| Formula | Space group | System | Method | Remark | CBM depth below vacuum [eV] | lab value |
|---|---|---|---|---|---|---|
| θ-aluminium oxide | - | (100)-oriented surface, 17.3 Å film | HSE06@PBE | - | 2.10 | Al2O3 (amorphous): electron affinity 3 eV |
| 10H-lead diiodide | - | nanosheet, 2 layers | PBE+D3(BJ) | - | 3.82 | - |
| trigonal ordered Hg0.5Zn0.5Se0.5Te0.5 | P3m1 | (11-20)-oriented surface, 4.3 Å film | r2SCAN+D4 | - | 3.38 | - |
| orthorhombic ordered Na0.5Li0.5H2N | Fdd2 | (010)-oriented surface, 8.4 Å film | DFT-PBEsol | - | 1.69 | - |
| cassiterite (tin(IV) oxide) | - | (100)-oriented surface, 11.9 Å film | DFT-PBEsol | - | 6.63 | SnO2 (rutile, P42/mnm): electron affinity 4.5 eV (approximate, from conduction band minimum versus vacuum) |
| Mg3Cd3S3Te2Se | P31m | (10-10) surface, 6.5 Å film | DFT-PBE | - | 3.82 | - |
| ordered Sn0.5Ge0.5HfO3 | - | nanosheet | optB88-vdW | doubtful | 2.42 | - |
| rocksalt lead monoselenide | - | (001)-oriented surface, 18.5 Å film | DFT-HSE06 | - | 3.54 | PbSe (Fm-3m): electron affinity 4.2 eV |
| Mg2SnBr6 | - | neutral Sn(Mg) defect in a sheet, 27-atom cell | PBE0@PBE | - | 2.93 | - |
| tetragonal LaCoSi | P4/nmm | (100)-oriented surface, 4.0 Å film | DFT-PBEsol | - | 2.98 | - |
| trigonal MnZnS2 | P3m1 | (11-20)-oriented surface, 7.7 Å film | DFT-r2SCAN | not the ground state | 3.83 | - |
| monoclinic ordered Ga0.2Al0.8As | Cm | (010)-oriented surface, 4.0 Å film | DFT-PBEsol | - | 3.80 | - |
| orthorhombic Ge2N2O | Cmc21 | (010)-oriented surface, 5.8 Å film | HSE06@PBE | - | 4.49 | - |
| cubic K2NaAlF6 (dipotassium sodium aluminum hexafluoride) | Fm-3m | (110)-oriented surface, 5.7 Å film | DFT-PBEsol | - | 1.85 | - |
| rhombohedral ordered In0.5Ga0.5P0.5Sb0.5 | R3m | (11-20)-oriented surface, 6.3 Å film | DFT-PBEsol | - | 4.82 | - |
| α-cristobalite silicon(IV) oxide | - | (100)-oriented surface, 7.6 Å film | r2SCAN+D3(BJ) | - | 1.95 | SiO2 (amorphous): electron affinity 0.9 eV (300 K, approximate) |
| monoclinic As2Se3 (arsenic(III) selenide) | P21/c | nanosheet, 1 layer | r2SCAN+rVV10 | - | 3.80 | - |
| orthorhombic CaCl2 | Pnnm | (010) surface, 9.6 Å film | DFT-r2SCAN | - | 2.18 | - |
| hexagonal Gd2O3 | P-3m1 | (0001) surface, 17.3 Å film | DFT (LDA) | - | 3.28 | Gd2O3 (Ia-3): electron affinity 2.5 eV |
| InGaNAs | R3m | (11-20) surface, 5.6 Å film | PBE+D3(BJ) | - | 4.52 | - |
| ZnTe (zinc telluride) | - | (110)-oriented surface, 8.6 Å film | DFT-HSE06 | - | 2.96 | ZnTe (F-43m): electron affinity 3.53 eV |
| Rh2S3 (dirhodium trisulfide) | - | slab cut parallel to the (0001) plane, about 8 Å thick, with Ir for the outermost Rh | WC | - | 5.18 | - |
| rhombohedral GaAlO3 | R-3 | (10-11)-oriented surface, 4.0 Å film | optB88-vdW | - | 3.85 | - |
| tetragonal ordered AlP0.2As0.8 | I-4m2 | (100)-oriented surface, 8.0 Å film | MS2 | - | 4.28 | - |
| monoclinic ordered W0.5Mo0.5O3 | Pm | nanosheet, 1 layer | DFT-r2SCAN | doubtful | 7.02 | - |
| trigonal ordered InP0.5Sb0.5 | P3m1 | (11-20)-oriented surface, 6.7 Å film | DFT-PBE | - | 4.28 | - |
| CdCl2 | R-3m | sheet, 3 layers | r2SCAN+D3(BJ) | - | 4.09 | - |
| CsI (caesium iodide) | - | slab cut parallel to the (110) plane, about 10 Å thick | DFT-PBEsol | - | 1.63 | - |
| monoclinic Si (elemental silicon) | C2/m | (110)-oriented surface, 13.9 Å film, hydrogen-capped | DFT (LDA) | - | 3.66 | - |
| monoclinic ordered Sn0.75Ge0.25Se2 | P2/m | nanosheet, 1 layer | r2SCAN+D3(BJ) | - | 5.45 | - |
| Mg2Zn2S3Se | P3m1 | (11-20) surface, 7.9 Å film | DFT-r2SCAN | - | 3.06 | - |
| monoclinic ordered GeS0.5Se0.5 | P21/m | nanosheet, 4 layers | HSE06@PBE | - | 3.37 | - |